DFT results

hcp Ni (biaxially strained by -0.8% in the (112̄0) plane) was studied in DFT (PBEsol), where its density of electronic states g(E) within roughly 0.2 eV on either side of the Fermi level equals 1.978 states/eV per atom, its avg. Fermi velocity vF equals 2.137 10⁵ m/s, its DOS spin polarization near EF equals -83.02 %, its maximum local spin moment equals 0.628 μ_B, its energy relative to the unstrained structure equals 1.666 meV/atom and its average in-plane stress (tensile positive) equals -3.006 GPa. As measured, unstrained Ni (Fm-3m) has an ordered moment of 0.6 μB (for Ni, reduced to saturation at 0 K). orthorhombic Cs₄Ge₃S₃ in No. 42 was studied in optB88-vdW (remark: doubtful), where its density of electronic states g(E) within roughly 0.2 eV on either side of the Fermi level equals 0.277 states/eV per atom. Within DFT (r2SCAN), Mg2SeSO2 in R3m is found to have a density of electronic states g(E) within roughly 0.2 eV on either side of the Fermi level of 0.207 states/eV per atom. Within DFT (PBEsol), cubic CaLaNi₂O₆ in No. 225 (remark: doubtful) is found to have a density of electronic states g(E) within roughly 0.2 eV on either side of the Fermi level of 0.749 states/eV per atom, a DOS spin polarization near EF of -48.31 % and a maximum local spin moment of 0.313 μ_B. NbSeTe in P63mc was studied in DFT (PBE), where its density of electronic states g(E) within roughly 0.2 eV on either side of the Fermi level equals 0.984 states/eV per atom. orthorhombic Ni₂GaSb in No. 31 was studied in vdW-DF-cx, where its density of electronic states g(E) within roughly 0.2 eV on either side of the Fermi level equals 0.320 states/eV per atom. orthorhombic ordered NiGe₀.₅Si₀.₅ in No. 26 (-1.5% strain along [010], no Poisson relaxation) was studied in DFT (LDA), where its density of electronic states g(E) within roughly 0.2 eV on either side of the Fermi level equals 0.262 states/eV per atom. Within DFT (PBE), YAl2Si2 in P-3m1 (+1.2% uniaxial strain along [1-100]) is found to have a density of electronic states g(E) within roughly 0.2 eV on either side of the Fermi level of 0.320 states/eV per atom, an energy relative to the unstrained structure of 0.848 meV/atom and a tension-positive uniaxial stress of 1.159 GPa.